Calculated properties

According to HSE06+D3, trigonal Ga2Mg2S3Te2 in #164 (keeping the Mg2Al2S3Te2 lattice) has a mean NN distance of 2.427 Å and a Ga-site bond distance averaged over the first neighbor shell of 2.187 Å.
At the DFT-r2SCAN level, hexagonal SnSeTe in #186 (remark: doubtful: it includes the strain energy of another functional's geometry) shows a formation energy of -0.25 eV/atom.
At the PBEsol+D3 level, orthorhombic Hg3K3Rb3Te2Se in #44 (remark: doubtful: it includes the strain energy of another functional's geometry) shows a formation energy of -0.72 eV/atom.
At the AM05 level, tetragonal ZrNi2Ge2 in #139 shows an electronic DOS in a window of about ±0.2 eV centered on the Fermi energy of 0.640 states/eV per atom.
At the DFT-PBEsol level, cubic PbCdRhIr in #216 shows a calculated energy gap of 0.00 eV.
At the PBE0-1/3 level, trigonal Hf2NaN3 in #164 shows a calculated energy gap of 4.30 eV.
At the PET-OMAD-S (machine-learned potential) level, rhombohedral CdPb3Se2Te2 in #166 shows a B0 of 49 GPa.
At the r2SCAN+rVV10 level, monoclinic Sn4SrBaAs4 in #10 shows a mean atomic volume of 28.3 Å³ per atom.
According to RS-DDH, Y2Se2Te in Immm has a calculated energy gap of 2.35 eV.
According to DFT-HSE06, Cu2MgSiS4 in Pc has a mean atomic volume of 19.0 Å³ per atom. Experiment gives Cu2MgSiS4 (Pmn21) a volume of 18.83 Å³/atom (293 K, diffraction).
At the DFT-PBEsol level, BaLa2Au in P4mm shows an elastic-constant Debye temperature TD of 146.3 K.
At the DFT-PBEsol level, tetragonal AlCu2Rh in #123 shows an elastic-constant Debye temperature TD of 447.7 K.